Simulation summary

At the r²SCAN+U level, Na3CuFe2O6 (R-3m) (remark: the magnetic order is undecided) shows a net spin moment of 0.00 μB/atom.

At the r²SCAN level, MnBeB (Pnma) shows a largest atomic magnetic moment of 2.08 μ_B, a μ_0M_s of 0.00 T, an absolute spin polarisation at the Fermi level of 0.0 % and an energy of the lowest non-ferromagnetic order relative to the ferromagnetic state of -23 meV per magnetic atom.

At the r²SCAN+U level, Ra2PbCoO6 (I4/mmm) shows a mass per unit volume of 9.16 g/cm^3, an energy relative to competing phases of 113 meV atom⁻¹ and a density of states at the Fermi level of 0.06 per eV per atom.

At the r²SCAN level, RbHfTe3 (P6_3/mmc) shows a V/N of 36.2 A^3/atom.

At the GGA-PBE level, KMnBi (P4/nmm) shows a largest atomic magnetic moment of 4.04 μ_B, a μ_0M_s of 0.00 T and an energy of the lowest non-ferromagnetic order relative to the ferromagnetic state of -301 meV per magnetic atom. When it is measured, the ordered moment is 4.5 μB (powder, for Mn, 8.5 K, neutron diffraction).

According to r²SCAN+rVV10, Li3VO4·8H2O (P1) has a net spin moment of 0.00 μB/atom.

According to PBE0, BaSnWO6 (P312) has a net spin moment of 0.00 μB/atom.

At the r²SCAN+rVV10 level, KCoI4 (P4/nbm) shows a mass per unit volume of 4.18 g/cm^3, an energy relative to competing phases of 65 meV atom⁻¹ and a cohesion energy of 2.58 eV/atom.